DFT results

When Mg$_{4}$GeBr$_{4}$ [P$\bar{4}$3m] is calculated with r2SCAN (remark: doubtful: it includes the strain energy of another functional's geometry), the E$_{form}$ is -0.91 eV atom⁻¹. When TiNb$_{2}$C [P6$_{3}$/mmc] is calculated with PBE, the E$_{form}$ is -0.33 eV atom⁻¹. When Cr$_{2}$NbO$_{6}$ [Aea2] is calculated with PBE+U, the E$_{form}$ is -2.35 eV atom⁻¹. We ran PBE on tetragonal lead titanate [P4mm] (remark: doubtful: it relaxed to a cell whose proportions differ from the given one's by over 8%) and found that its E$_{form}$ is -2.30 eV atom⁻¹. In the lab, it shows a formation enthalpy of -1145.2 kJ/mol (tetragonal, 298 K). When LiLaW2Se8 [I-4] is calculated with PBEsol, the E$_{form}$ is -0.52 eV atom⁻¹. We ran PBEsol on SnVS$_{4}$ [Cmmm] and found that its E$_{form}$ is -0.47 eV atom⁻¹. When scandium arsenide (ScAs) [P6$_{3}$/mmc] (started as NiAs type) is calculated with MACE-MPA-0 (machine-learned potential), the E$_{form}$ is -1.26 eV atom⁻¹. In experiments on ScAs (NaCl type, Fm-3m), the formation enthalpy is -272.7 kJ/mol (298 K). When HfZrFe2Al2 [P-62m] is calculated with PBEsol, the E$_{form}$ is -0.41 eV atom⁻¹. We ran LDA on cubic strontium zirconate [Pm$\bar{3}$m] (remark: doubtful: it includes the strain energy of another functional's geometry) and found that its E$_{form}$ is -3.61 eV atom⁻¹. When SrZrO3 (Pnma) is measured, the formation enthalpy is -422.6 kcal/mol (298 K). When CuGe$_{2}$ZrO$_{5}$ [P3m1] is calculated with SevenNet-0 (machine-learned potential) (remark: doubtful: it includes the strain energy of another functional's geometry), the E$_{form}$ is -1.51 eV atom⁻¹. When Al$_{7}$P$_{3}$Sb$_{4}$ [R3m] is calculated with PBEsol, the E$_{form}$ is -0.23 eV atom⁻¹. When zinc metastannate (ZnSnO$_{3}$) [R32] is calculated with r2SCAN, the E$_{form}$ is -1.72 eV atom⁻¹. We ran r2SCAN on NbV$_{5}$C$_{3}$N$_{3}$ [P3m1] (remark: doubtful: it includes the strain energy of another functional's geometry) and found that its E$_{form}$ is -0.89 eV atom⁻¹. When beta-sodium borohydride [P4$_{2}$/nmc] is calculated with MACE-MPA-0 (machine-learned potential), the E$_{form}$ is -0.42 eV atom⁻¹. In experiments on NaBH4 (Fm-3m), the formation enthalpy is -45 kcal/mol (298.15 K). When beta-silicon nitride is calculated with PET-MAD-S 1.6+D3(BJ) (machine-learned potential), the E$_{form}$ is -1.36 eV atom⁻¹. When it is measured, the formation enthalpy is -828 kJ/mol (powder, 298.15 K, fluorine combustion calorimetry). When In$_{4}$TeSe$_{2}$S [P3m1] is calculated with PBE+D4, the E$_{form}$ is -0.46 eV atom⁻¹. We ran PBE on ordered Ge$_{0.75}$Sn$_{0.25}$ [P$\bar{4}$m2] and found that its E$_{form}$ is 0.04 eV atom⁻¹. When ZnBeSe$_{2}$ [P3m1] is calculated with PBE, the E$_{form}$ is -0.70 eV atom⁻¹. When HfTi$_{2}$CN$_{2}$ [P3m1] is calculated with LDA, the E$_{form}$ is -1.77 eV atom⁻¹. We ran r2SCAN on PbGe3Te4 [Pm] (remark: doubtful: it includes the strain energy of another functional's geometry) and found that its E$_{form}$ is -0.12 eV atom⁻¹. We ran MACE-MPA-0 (machine-learned potential) on CuAgRbBr$_{4}$ [P4$_{2}$/mmc] and found that its E$_{form}$ is -0.82 eV atom⁻¹. We ran PBE on CdPbSSe [R3m] and found that its E$_{form}$ is -0.51 eV atom⁻¹. We ran LDA on Sn$_{6}$C$_{5}$Ge [P3m1] (remark: doubtful: it includes the strain energy of another functional's geometry) and found that its E$_{form}$ is 0.79 eV atom⁻¹. When Cd$_{2}$Cs$_{2}$Br$_{3}$Cl$_{3}$ [R$\bar{3}$m] is calculated with LAK, the E$_{form}$ is -1.78 eV atom⁻¹. When AlCoPt [P3m1] is calculated with PBE, the E$_{form}$ is -0.30 eV atom⁻¹. When Hg$_{2}$Mg$_{2}$Se$_{3}$Te [P3m1] is calculated with PET-MAD-S 1.6 (machine-learned potential), the E$_{form}$ is -0.77 eV atom⁻¹. We ran PET-OMAD-S (machine-learned potential) on Al$_{2}$GaInN$_{4}$ [P3m1] and found that its E$_{form}$ is -0.82 eV atom⁻¹. We ran optB88-vdW on GeSi$_{3}$C$_{3}$Sn [P3m1] (remark: doubtful: it includes the strain energy of another functional's geometry) and found that its E$_{form}$ is 0.22 eV atom⁻¹. When NiPtGeSi [Pmn2$_{1}$] is calculated with PBEsol, the E$_{form}$ is -0.53 eV atom⁻¹. We ran PBE+D3 on ordered In$_{0.5}$Ga$_{0.5}$P [P3m1] (remark: doubtful: it includes the strain energy of another functional's geometry) and found that its E$_{form}$ is -0.29 eV atom⁻¹. When Co$_{17}$Ba$_{5}$Si$_{8}$ [Amm2] is calculated with PBE, the E$_{form}$ is -0.18 eV atom⁻¹. We ran r2SCAN+rVV10 on Zr$_{2}$PbSrO$_{6}$ [P4/mmm] and found that its E$_{form}$ is -3.21 eV atom⁻¹.